First-principles data

LAK predicts that CaBe$_{2}$N$_{2}$ (calcium beryllium nitride) [I4/mcm] has a V/N of 10.6 Å3/atom. When it is measured, the volume is 10.64 Å³/atom (diffraction).

CHGNet 0.3.0 (machine-learned potential) gives Ti$_{2}$AlN (titanium aluminum nitride) [P6$_{3}$/mmc] a V/N of 13.2 Å3/atom.

PET-OMAD-S (machine-learned potential) predicts that KO$_{3}$Br [R3m] has a V/N of 16.8 Å3/atom. Measurements on KO3Br (R3m) find a volume of 16.95 Å³/atom (diffraction).

r2SCAN meta-GGA predicts that WMoGe$_{4}$ (tungsten molybdenum germanide) [P4/mmm] has a V/N of 15.0 Å3/atom.

r2SCAN meta-GGA predicts that CdS [P63/mmc] has a V/N of 20.5 Å3/atom. Experimentally, CdS (F-43m) has a volume of 24.81 Å³/atom (diffraction).

r2SCAN meta-GGA gives hexagonal tungsten carbide [P$\bar{6}$m2] (+1.2% uniaxial strain along [0001]) a V/N of 10.5 Å3/atom. When unstrained WC (P-6m2) is measured, the volume is 10.38 Å³/atom (300 K, diffraction).

GFN1-xTB (tight binding) gives copper (Cu) (-0.8% biaxial strain in the (001) plane) a V/N of 13.9 Å3/atom. Experimentally, unstrained Cu (Fm-3m) has a volume of 11.81 Å³/atom (diffraction).

DFT-LDA predicts that SrPd$_{2}$P$_{2}$ (strontium palladium phosphide) [I4/mmm] has a V/N of 16.8 Å3/atom. When it is measured, the volume is 17.48 Å³/atom (diffraction).

DFT (PBE) predicts that C [Fd-3m] (at 12 GPa) has a V/N of 5.5 Å3/atom. Experimentally, C (Fd-3m) at ambient pressure has a volume of 5.67 Å³/atom (293 K, diffraction).

EAM (force field) gives L12 Pt$_{3}$Pd a V/N of 14.9 Å3/atom.

DFT-LDA predicts that CaGaSiH [P3m1] has a V/N of 15.9 Å3/atom. As measured, CaGaSiH (P3m1) has a volume of 17.26 Å³/atom (diffraction).

DFT (PBEsol) predicts that hexagonal Na3Sb [P63/mmc] has a V/N of 28.7 Å3/atom. Experiment gives it a volume of 29.48 Å³/atom (diffraction).

DFT (PBE) predicts that LaAuSb$_{2}$ (lanthanum gold antimonide) [P4/nmm] has a V/N of 26.6 Å3/atom. As measured, it has a volume of 25.66 Å³/atom (diffraction).

DFT (PBE) predicts that strontium hydride (SrH$_{2}$) [Fm$\bar{3}$m] has a V/N of 16.8 Å3/atom. Experiment gives SrH2 (Pnma) a volume of 14.93 Å³/atom (293 K, diffraction).

MACE-MPA-0+D3(BJ) (machine-learned potential) gives GaBAs$_{2}$ [R3m] a V/N of 18.1 Å3/atom.

DFT-LDA gives wurtzite magnesium telluride a V/N of 32.5 Å3/atom. In the lab, it shows a volume of 32.42 Å³/atom (diffraction).

r2SCAN meta-GGA predicts that rocksalt lanthanum monosulfide [Fm$\bar{3}$m] (-2% biaxial strain in the (001) plane) has a V/N of 24.6 Å3/atom. Experiment gives unstrained LaS (Fm-3m) a volume of 25.08 Å³/atom (diffraction).

PET-OMAD-S (machine-learned potential) gives intermetallic AuCu$_{2}$ [Fd$\bar{3}$m] a V/N of 13.1 Å3/atom.

r2SCAN meta-GGA predicts that A15 Mo3Ga [Pm-3n] has a V/N of 15.1 Å3/atom. Measurements on it find a volume of 15.06 Å³/atom (65 K, diffraction).

DFT (PBEsol) gives AlB2N2P [P3m1] (-3% biaxial strain in the (0001) plane) a V/N of 9.1 Å3/atom.

DFT (PBEsol) predicts that 3C-SiC [F-43m] (-2.4% uniaxial strain along [110]) has a V/N of 10.2 Å3/atom. As measured, unstrained SiC (F-43m) has a volume of 10.35 Å³/atom (diffraction).

AM05 predicts that TaNbMoC$_{2}$ (tantalum niobium molybdenum carbide) [R3m] has a V/N of 12.2 Å3/atom.

DFT-LDA gives CaF2-type Ga$_{2}$Pt (-1% biaxial strain in the (110) plane) a V/N of 16.8 Å3/atom. As measured, unstrained Ga2Pt (Fm-3m) has a volume of 17.21 Å³/atom (diffraction).

DFT (PBEsol) gives lutetium (Lu) [P6$_{3}$/mmc] (+1% biaxial strain in the (0001) plane) a V/N of 27.9 Å3/atom. As measured, unstrained Lu (P63/mmc) has a volume of 29.50 Å³/atom (diffraction).